Simulation summary

Crystal, Symmetry, Theory, Result, experiment
rhombohedral CdInSbTe, "R3m, no. 160", DFT (r2SCAN), optical dielectric constant calculated with r2SCAN 10.96, -
MgHgSi2P4, I-4, an optimally tuned hybrid (PBE-based), optimally tuned αSR 23.4 %; mean-square spread of the Wannier orbital chosen for optimal tuning 2.90 Å², -
monoclinic Pb₂P₂Se₆, "P2₁/c, no. 14", r²SCAN+rVV10, K0 36 GPa, -
trigonal Mn₂GeO₆, "P3̄1m, no. 162", DFT (r2SCAN), E_form -1.87 eV per atom, -
trigonal Sc₂ZrN₃, "P3̄m1, no. 164", DFT (r2SCAN), mass density 5.33 g/cc; ΔE vs. competing phases 11 meV atom⁻¹; cohesive energy of the solid 6.82 eV per atom; total density of states (TDOS) at EF 0.16 per eV per atom, -
monoclinic Sr₂Bi₂O₂Te₃, "C2/m, no. 12", DFT (r2SCAN), mass density 6.48 g/cc; ΔE vs. competing phases -32 meV atom⁻¹; cohesive energy of the solid 3.81 eV per atom, -
FeCo3Al2, P4/mmm, "r²SCAN, with independent particles", film extinction coefficient at 365 nm 2.59; optical constant n of the film at a wavelength of 365 nm 2.19, -
tetragonal InGe₂Bi, "I4̄2d, no. 122", r²SCAN+rVV10, K0 49 GPa, -
L12 LaPd₃, "Pm3̄m, no. 221", DFT (r2SCAN), atomic volume 18.6 Å^3/atom, volume = 18.98 Å³/atom (diffraction)
monoclinic Ag₂HgSiTe₂Se₂, "C2, no. 5", HSEsol, atomic volume 27.5 Å^3/atom, -
monoclinic Tm₂CuO₄, "P2₁/c, no. 14", Slack's formula on r²SCAN+U's elastic constants, phonon thermal conductivity at T = 300 K (Slack model) 3.74 W m⁻¹ K⁻¹, -
tetragonal CaY₂O₂ (103) surface, "I4/mmm, no. 139", DFT-PBEsol, E_surf 0.67 J/m^2, -